Simulation summary

With r²SCAN, we obtain for HfZnMn [I4mm] (remark: doubtful: it relaxed to a cell whose proportions differ from the given one's by over 8%) a volume of 17 Å³/atom.
With MGGAC, we obtain for monoclinic B₄Cr₃W [Pc, monoclinic] a density of states within about 0.4 eV of the Fermi energy of 0.530 states/eV per atom.
With r²SCAN, we obtain for monoclinic InLaSr₂Te₄ [P2/m, monoclinic] an elastic Debye temperature θ_D of 192.0 K.
Calculations on CeZnPO [R-3m] with GGA-PBEsol yield a ΔE_f of -1.8 eV atom⁻¹.
Calculations on tetragonal Ga₃SnSr₂Zn₄ [P4̄m2, tetragonal] with DFT-LDA yield a computed VBM–CBM gap of 0.0 eV.
Calculations on orthorhombic CoPt₃ [Cmmm, orthorhombic] with r²SCAN yield a lowest zone-centre optic mode frequency (negative when imaginary) of 67.75 cm^-1.
With GGA-PBEsol, we obtain for B2 RhFe [Pm-3m] a density of states within about 0.2 eV of the Fermi energy of 1.064 states/eV per atom, an average Fermi velocity of 3.007 10⁵ m/s, a spin polarization near the Fermi level of -77.50 %, an isotropic shear modulus μ (Hill approximation) of 85.84 GPa, an aggregate Young's modulus Y (VRH) of 228.4 GPa and an elastic tensor component C11 of 289.9 GPa. In experiments on it, the Young's modulus is 170 GPa (measured Young's modulus).
Calculations on monoclinic LuO₆SbSr₂ [C2/m, monoclinic] with revTPSS (remark: doubtful: it includes the strain energy of another functional's geometry) yield a ΔE_f of -2.8 eV atom⁻¹.
Calculations on hexagonal CuHfSi [P6₃/mmc, hexagonal] with optB86b-vdW (remark: doubtful: it includes the strain energy of another functional's geometry) yield a ΔE_f of -0.6 eV atom⁻¹.
Calculations on trigonal HfMgN₂ [P3m1, trigonal] (under biaxial strain of -1.5% in the (112̄0) plane) with HSE yield a computed minimum vertical band gap of 4.452 eV and a mean in-plane stress (negative in compression) of -6.190 GPa.
With r²SCAN, we obtain for cubic F₆MgSn [Fm3̄m, cubic] a unit cell dimension a of 7.869 Å, a density ρ of 3.503 g/cm³ and a mean NN distance of 1.965 Å.
With r²SCAN, we obtain for triclinic ordered Cs₀.₅Rb₁.₅Cd₂OTe₂ [P1, triclinic] a CBM effective mass of 0.21 m₀.
With GLLB-SC, we obtain for orthorhombic Ga₂MgN₄Sn [Pmm2, orthorhombic] a CBM effective mass of 0.17 m₀.
With GGA-PBEsol, we obtain for cubic ordered RbMg₀.₅Cd₀.₅F₃ [Fm3̄m, cubic] (under biaxial strain of +2% in the (001) plane, other dimensions fixed) a CBM effective mass of 0.51 m₀.
Calculations on monoclinic ordered GaAs₀.₁₂₅P₀.₃₇₅Sb₀.₅ [C2, monoclinic] with PBE0-1/3 yield a computed minimum vertical band gap of 2.605 eV.
With GGA-PBEsol, we obtain for monoclinic Mn₂NiPdPt₂Ru₂ [C2/m, monoclinic] a density of states within about 0.2 eV of the Fermi energy of 1.128 states/eV per atom, a spin polarization near the Fermi level of 34.80 %, an isotropic shear modulus μ (Hill approximation) of 132.0 GPa, an aggregate Young's modulus Y (VRH) of 335.3 GPa, a largest on-site spin moment of 3.033 Bohr magnetons and a polycrystalline Poisson's ratio ν (Hill average) of 0.270.
Calculations on C10F8 [P21/c] (+1.6% uniaxial strain along [010]) with r2SCAN+D3(BJ) (remark: doubtful) yield a CBM effective mass of 8.83 m₀.
With DFT-LDA, we obtain for rhombohedral BiCsS₂ [R3m, rhombohedral] (using the CsBiSe₂ cell parameters) an isotropic shear modulus μ (Hill approximation) of 17.41 GPa, an aggregate Young's modulus Y (VRH) of 42.67 GPa, an elastic tensor component C11 of 52.71 GPa, an elastic tensor component C12 of 12.40 GPa and an elastic tensor component C13 of 11.32 GPa.
With r²SCAN, we obtain for monoclinic Hf₂O₈VW [P2/m, monoclinic] (using the WTi₂VO₈ cell parameters) a density of states within about 0.4 eV of the Fermi energy of 0.308 states/eV per atom, a spin polarization near the Fermi level of 43.42 % and a largest on-site spin moment of 1.712 Bohr magnetons.
Calculations on triclinic Ga₂O₁₁Si₃Sn [P1, triclinic] with MACE-MPA-0+D3(BJ) (machine-learned potential) yield a lowest zone-centre optic mode frequency (negative when imaginary) of 61.86 cm^-1.
Calculations on tetragonal Al₄CuNiRh₆ [I4/mmm, tetragonal] (under biaxial strain of -1.2% in the (001) plane) with GGA-PBEsol yield a unit cell dimension a of 4.139 Å, a lattice parameter c of 17.86 Å, a density ρ of 9.198 g/cm³, a mean NN distance of 2.532 Å, a min. Al–1NN distance of 2.515 Å and a longest Al–neighbour distance in the first coordination sphere of 3.070 Å.
Calculations on orthorhombic AgAu₂CuIn₄Te₈ [Amm2, orthorhombic] with PET-OMat-S+D3(BJ) (machine-learned potential) yield a volume of 32 Å³/atom.
Calculations on monoclinic CH₇N₇O₄ [Pc, monoclinic] (under biaxial strain of +0.75% in the (001) plane) with r2SCAN+D3(BJ) yield a strain energy of 0.079 meV per atom and a mean in-plane stress (negative in compression) of 0.176 GPa.
With GGA-PBEsol, we obtain for monoclinic AlGaHgSe₂Te₂ [C2, monoclinic] a harmonic mean of the directional hole effective masses of 0.216 m₀.
Calculations on hexagonal O₂Ti [P6₃/mmc, hexagonal] (pressurized to 8 GPa) with GGA-PBEsol yield a unit cell dimension a of 5.767 Å, a lattice parameter c of 9.380 Å, a density ρ of 1.964 g/cm³, a mean NN distance of 1.763 Å, a min. O–1NN distance of 1.763 Å and a longest O–neighbour distance in the first coordination sphere of 1.764 Å. In experiments on O2Ti (rutile, P42/mnm) at ambient pressure, the density is 4.26 g/cm³ (specific gravity).
Calculations on NbRu2Ag [P4/mmm] with GGA-PBEsol yield a density of states within about 0.2 eV of the Fermi energy of 0.921 states/eV per atom and an average Fermi velocity of 3.598 10⁵ m/s.
With GGA-PBEsol, we obtain for MgZnO2 [Pm] a ΔE_f of -2.1 eV atom⁻¹.
Calculations on trigonal ordered Mg₀.₂₅Cd₀.₅Zn₀.₂₅Te [P3m1, trigonal] with TPSS (remark: doubtful: it includes the strain energy of another functional's geometry) yield a ΔE_f of -0.5 eV atom⁻¹.
Calculations on cubic ordered Mg₀.₅Zn₀.₅Co₂S₄ [F4̄3m, cubic] (under biaxial strain of -3% in the (111) plane) with HSE yield a volume of 15 Å³/atom.
Calculations on cubic P₄Sn₃ [P4̄3m, cubic] (under biaxial strain of +0.8% in the (111) plane) with HSE yield a volume of 25 Å³/atom.
With SevenNet-0 (machine-learned potential), we obtain for cubic LiLuRhSb [F4̄3m, cubic] a longitudinal sound speed in the polycrystalline material of 3.871 km/s, a S-wave velocity of the polycrystalline material of 1.485 km/s and an elastic Debye temperature θ_D of 191.9 K.
With HSE, we obtain for cubic N₄Si₃ (uniaxial strain ε = -0.8% along [110]) (remark: doubtful: the differences between the cells may be largely numerical noise or rounding) a CBM effective mass of 0.38 m₀. In experiments on N4Si3 (amorphous), the electron mass is 0.5 m_e (film, approximate value).